Calculated properties

- Cr1 Fe1 O8 P2 [P21/m]: r2SCAN+U (remark: without LO-TO splitting) maximum zone-center phonon frequency (no LO-TO splitting) 1239 1/cm
- Ba1 O2 [P21/c]: r2SCAN meta-GGA (remark: without LO-TO splitting) maximum zone-center phonon frequency (no LO-TO splitting) 889 1/cm [experiment: Ba1 O2 (I4/mmm): highest zone-centre phonon 843 cm⁻¹ (powder, Raman)]
- Ba2 Fe1 O5 Sc1 [P21/m]: r2SCAN+U (remark: without LO-TO splitting) maximum zone-center phonon frequency (no LO-TO splitting) 734 1/cm
- Er1 Mo4 Na5 O16 [I41/a]: r2SCAN meta-GGA (remark: without LO-TO splitting) maximum zone-center phonon frequency (no LO-TO splitting) 936 1/cm
- ordered Ba0.25Sr0.75TiO3 [P4/mmm]: r2SCAN meta-GGA (remark: has imaginary modes; without LO-TO splitting) maximum zone-center phonon frequency (no LO-TO splitting) 777 1/cm
- Ca1 Ga1 S4 Sc1 [Imma]: r2SCAN meta-GGA (remark: without LO-TO splitting) maximum zone-center phonon frequency (no LO-TO splitting) 377 1/cm
- AgCuPtF6 [P42nm]: r2SCAN meta-GGA (remark: has imaginary modes; without LO-TO splitting) maximum zone-center phonon frequency (no LO-TO splitting) 517 1/cm
- gamma-Co2SiO4: r2SCAN+U (remark: without LO-TO splitting) maximum zone-center phonon frequency (no LO-TO splitting) 836 1/cm [experiment: highest zone-centre phonon 838 cm⁻¹ (Raman)]